## K2Na2AsCl (Pmn21)
PET-OMat-S (machine-learned potential) results
formation energy from the elements: -0.87 eV/atom

## Se (Pm-3m)
GGA-PBEsol results
V/N: 21.6 Å^3/atom
measured: Se (P21/c): volume 30.28 Å³/atom (diffraction)

## Sb4S3Te3, Br substituting for S (5-fold site) in a sheet, 1 in 6
MACE-MPA-0 (machine-learned potential) results
energy of substitution: -0.61 eV

## ZrN (P63/mmc), (10-10) slab, 11.0 Å film
GGA-PBE results
electron work function: 2.56 eV
measured: ZrN (Fm-3m): work function 3.9 eV

## CuAl (C2/m), (100) slab, 11.3 Å film
r²SCAN results
surface energy: 1.40 J m-2

## SnGeSi4N8 (Pm)
GGA-PBE results
cell parameter a: 7.889 angstrom
cell length b: 3.039 angstrom
lattice parameter c: 7.966 angstrom

## MoNbS2Se2 (P-6m2), Sb_Nb, 1 in 4
rev-vdW-DF2 results
remark: doubtful: it includes the strain energy of another functional's geometry
energy of substitution: 4.67 eV

## Mo4S3Se2Te3 (P3m1)
PBE+D3(BJ) results
formation energy from the elements: -0.61 eV/atom

## Si3C (P3m1), O_C, 1 in 9
GGA-PBE results
electronic DOS in a window of about ±0.4 eV centered on the Fermi energy: 0.185 states/eV per atom

## β-GaSe (P63/mmc), two-dimensional structure, 2 layers
HSE06@PBE results
electron affinity χ: 3.62 eV
measured: GaSe (phase not stated): electron affinity 3.35 eV

## BiNbLi2O6 (R-3), (11-20) slab, 10.4 Å film
MACE-MPA-0+D3(BJ) (machine-learned potential) results
surface energy: 0.98 J m-2

## rutile TiO2, V_O^0, under -1% of biaxial strain in the (001) plane, 48-atom cell
r²SCAN results
remark: doubtful: the moment doesn't fit the electron count, so bands are partly filled on this k-mesh
total magnetic moment per cell: 1.894 Bohr magnetons
max. atomic spin moment ms: 0.223 Bohr magnetons